1T-TiSe2, -2.4% (0001) biaxial strain, out-of-plane dimension fixed
functional: LDA+SOC
calculated band gap: 0.00 eV
measured: unstrained TiSe2 (1T, normal (undistorted) phase, P-3m1): band gap = 0.08 eV (single crystal, ARPES)

ZrTi2WN4 (P2/m)
functional: DFT-PBEsol
calculated band gap: 0.00 eV

Sc2LaSbO6 (R32)
functional: DFT-PBEsol
remark: doubtful: it includes the strain energy of another functional's geometry
energy of formation: -2.88 eV/atom

ordered NiGe0.5Si0.5 (Pmc2_1)
functional: DFT-PBE
density of states within about 0.2 eV of the Fermi level: 0.306 states/eV per atom

Al3PAs2 (P3m1)
functional: GFN1-xTB (tight binding)
shear modulus (Hill average): 31.06 GPa
Young's modulus (Hill average): 80.92 GPa
elastic constant C11: 117.8 GPa
elastic constant C12: 47.94 GPa
elastic constant C13: 39.48 GPa
elastic constant C33: 125.9 GPa

In3PAs2 (Imm2)
functional: DFT (LDA)
volume: 26.7 Å³/atom

B2AlN3 (P3m1)
functional: DFT-HSE06
calculated smallest direct gap: 5.630 eV

IrTaBa2O6 (P4/mmm)
functional: WC
calculated band gap: 0.00 eV

KBiRu2O6 (Imm2)
functional: DFT-r2SCAN
volume: 12.1 Å³/atom

PdNi3Si8 (Cmmm)
functional: SevenNet-0 (machine-learned potential)
energy of formation: -0.34 eV/atom

Zn2PI (R3m)
functional: PET-MAD-S 1.6+D3(BJ) (machine-learned potential)
energy of formation: -0.46 eV/atom

FeCo (Cmmm)
functional: DFT-PBE
net moment: 2.13 μB/atom
measured: FeCo (CsCl type (B2), Pm-3m): saturation moment per atom = 2.35 μB (atomically ordered)

orthorhombic perovskite TiBaO3, +2.4% (100) biaxial strain, out-of-plane dimension fixed
functional: GW (G0W0@PBEsol)
calculated band gap: 4.40 eV
measured: unstrained TiBaO3 (phase not stated): band gap = 3.41 eV (polycrystal, thermal gap extrapolated to 0 K from high-temperature redox enthalpies, high-temperature equilibrium conductivity)

BaPbZr2O6 (P4/mmm)
functional: HSE06@PBE
calculated band gap: 4.74 eV

ordered Sn0.5Ge0.5 (P6_3/mmc)
functional: PET-OMAD-S (machine-learned potential)
bulk modulus: 60 GPa

Ni4PdCo2 (R-3m)
functional: DFT-PBE
remark: doubtful
density of states within about 0.2 eV of the Fermi level: 1.372 states/eV per atom

GeSi3C (Cm), under biaxial strain of +2% in the (001) plane
functional: PET-OMat-S (machine-learned potential)
volume: 16.9 Å³/atom

ordered Sc0.75Al0.25N (Cmmm)
functional: r2SCANh
calculated band gap: 1.34 eV

Cr4OS3Cl4 (Pmm2)
functional: DFT-r2SCAN
remark: doubtful: it includes the strain energy of another functional's geometry
energy of formation: -1.32 eV/atom

RuWSi (F-43m)
functional: DFT-PBEsol
longitudinal speed of sound in a polycrystal: 5.755 km/s
transverse speed of sound in a polycrystal: 2.816 km/s
elastic Debye temperature: 373.4 K

AgPO2 (P4mm), at 1.5 GPa
functional: DFT-PBEsol
lowest optical phonon at the zone centre (negative if imaginary): 50.94 cm⁻¹

Mn3CdTe4 (P-3m1), at 1.5 GPa
functional: optB86b-vdW
remark: doubtful
density of states within about 0.2 eV of the Fermi level: 0.331 states/eV per atom
spin polarisation near the Fermi level: 10.24 %

Zn3S2Se (P3m1), under biaxial strain of +1.2% in the (0001) plane
functional: DFT-PBEsol
static permittivity: 9.8

Ni4SmNaSi2 (P-6m2)
functional: PET-OMat-S (machine-learned potential)
energy of formation: -0.43 eV/atom